Calculated properties

vdW-DF predicts that In2AsN (space group #115) ((001) biaxial strain, ε = -1%) (remark: doubtful) has a density of states within about 0.2 eV of the Fermi energy of 0.159 states/eV per atom.
PET-MAD-S 1.6 (machine-learned potential) predicts that CsHgBr3 (space group #221) (-2% axial strain in the [111] direction) has a volume per atom of 34.8 A^3/atom. In the lab, unstrained CsHgBr3 (Pm-3m) shows a volume of 38.42 Å³/atom (diffraction).